## FeCu2 in P21/m, applied [100]–[010] shear of +1.5%
MACE-MPA-0 (machine-learned potential) results
remark: not the ground state
E(ε) − E(0): 0.750 meV atom⁻¹
shear stress σ_s: 1.329 GPa

## Zr5C4O in Immm
LDA results
electronic DOS in a window of about ±0.2 eV centered on the Fermi energy: 0.213 states/eV per atom

## wurtzite ZnS in P63mc
PET-OMAD-S+D3(BJ) (machine-learned potential) results
average volume per atom: 18.7 Å^3/atom
expt.: volume = 19.81 Å³/atom (diffraction)

## CaBi2TiO6 in R3
GW (G₀W₀@HSE06) results
computed direct gap E_g,dir: 4.334 eV
optical transition energy (median): 7.295 eV

## LiZrPdGa in P-43m
PBEsol results
electronic DOS in a window of about ±0.4 eV centered on the Fermi energy: 0.278 states/eV per atom

## orthorhombic yttrium chromite, under uniaxial strain of +1.6% in the [100] direction, other dimensions fixed
r²SCAN results
remark: not the ground state
net spin moment: 0.60 Bohr magnetons per atom

## In3Ga2AlP6 in Pm, external pressure of 6 GPa
PBEsol results
conduction-band effective mass: 0.34 m0

## C16H4Cl4N4 in P-1, under biaxial strain of +1% in the (001) plane
HSE06+D3(BJ) results
average volume per atom: 12.9 Å^3/atom
expt.: unstrained C16H4Cl4N4 (P-1): volume = 12.89 Å³/atom (296 K, diffraction)

## Mn3Co in P63/mmc, external pressure of 2 GPa
MS2 results
computed bandgap energy: 0.00 eV

## PbSr4O5 in C2/m
PBEsol+D3 results
remark: doubtful
conduction-band effective mass: 0.91 m0

## ZrPtSnSe6 in P3m1
r2SCAN+rVV10 results
average volume per atom: 24.5 Å^3/atom

## HfIr5Al4 in P4/mmm, +0.75% uniaxial strain along [001]
r²SCAN results
electronic DOS in a window of about ±0.2 eV centered on the Fermi energy: 0.182 states/eV per atom
E(ε) − E(0): 0.720 meV atom⁻¹
σ_uniaxial (tensile > 0): 2.217 GPa

## C14H14N4O4 in P-1
r2SCAN+D3(BJ) results
longest N bond length in the first coordination shell: 1.415 Å

## ordered Ca2Sn0.5Ge0.5Se3 in C2/m
PBEsol results
formation energy: -1.45 eV atom⁻¹

## monoclinic gadolinium niobate, +2% strain applied along the [010] axis
PBEsol results
unit-cell parameter a: 7.029 Å
b-axis lattice constant: 11.25 Å
c-axis lattice parameter: 5.061 Å
calculated density: 6.918 g/cm3
⟨d_NN⟩: 1.955 Å
shortest Gd–X distance (X in the first shell): 2.318 Å
expt.: GdNbO4 (C2/c): b = 11.09 Å (diffraction, on the paper's own axes)

## Li2MnSnS4 in Pc
r²SCAN results
harmonic mean of the directional hole effective masses: 0.924 m0
largest single-site spin moment (m_max): 4.362 μ_B

## MgCd2Zn3Te6 in Cm, -1.5% biaxial strain in the (010) plane
r²SCAN results
longest Mg bond length in the first coordination shell: 2.769 Å
lattice strain perpendicular to the (010) planes: 1.301 %

## HfCr4Zn3 in P4/mmm
PET-OMat-S (machine-learned potential) results
remark: not the ground state
B_0: 98 GPa

## ordered Mg0.25Cd0.25Hg0.5Se in R3m, ordered R3m structure with 10% unlike-atom pairs
HSE06 results
computed bandgap energy: 0.61 eV

## Co3Ni in P-6m2
TPSS results
electronic DOS in a window of about ±0.2 eV centered on the Fermi energy: 0.892 states/eV per atom
average Fermi velocity: 3.216 10⁵ m/s
spin polarisation in the vicinity of the Fermi level: -68.50 %
largest single-site spin moment (m_max): 1.747 μ_B

## Ba3ZnS4 in R-3c
r²SCAN results
computed direct gap E_g,dir: 2.442 eV

## BaLa5Te8 in I-4
r²SCAN results
average volume per atom: 33.8 Å^3/atom

## AuIn2AsS2 in I-4m2
PET-MAD-S 1.6+D3(BJ) (machine-learned potential) results
lowest zone-centre optic mode frequency (negative when imaginary): -41.17 cm⁻¹

## Rb2MnF5 in P4/mmm, on the lattice of Cs2MnF5
PBEsol results
⟨d_NN⟩: 2.209 Å
average distance from the Rb site to its 10 nearest neighbors: 3.110 Å